Computed values

| crystal | space group | system | functional | least direct gap by G0W0 from r2SCAN [eV] | excess of the least direct gap over the band gap by G0W0 from r2SCAN [eV] | observed |
|---|---|---|---|---|---|---|
| NaLaO2 | I41/amd | - | G₀W₀@r2SCAN | 5.34 | 0.00 | - |
| ScAlO₃ | No. 194 | - | G₀W₀@r2SCAN | 7.28 | 0.19 | - |
| Cs₂Pb₂ClF₅ | No. 44 | start: r²SCAN | G₀W₀@r2SCAN | 5.63 | 0.00 | - |
| RbCd(NO₂)₃ | No. 146 | - | G₀W₀@r2SCAN | 5.74 | 0.00 | - |
| ScOCl | No. 59 | - | G₀W₀@r2SCAN | 7.37 | 0.00 | - |
| NaTlB₂S₆ | No. 1 | start: r²SCAN | G₀W₀@r2SCAN | 3.82 | 0.42 | - |
| ordered CaHf₀.₅Ti₀.₅O₃ | No. 14 | - | G₀W₀@r2SCAN | 5.14 | 0.00 | - |
| GaSbO₄ | No. 65 | start: r²SCAN | G₀W₀@r2SCAN | 3.64 | 0.00 | - |
| CrO₃ | No. 40 | - | G₀W₀@r2SCAN | 4.31 | 0.08 | optical gap 2.0 eV |
| HgCdSiTe₄ | No. 113 | start: r²SCAN | G₀W₀@r2SCAN | 2.04 | 0.00 | - |
| CaSb₂O₆ | No. 193 | - | G₀W₀@r2SCAN | 5.85 | 0.44 | - |
| B3 AlSb | - | start: r²SCAN | G₀W₀@r2SCAN | 2.54 | 0.55 | smallest direct gap 2.22 eV |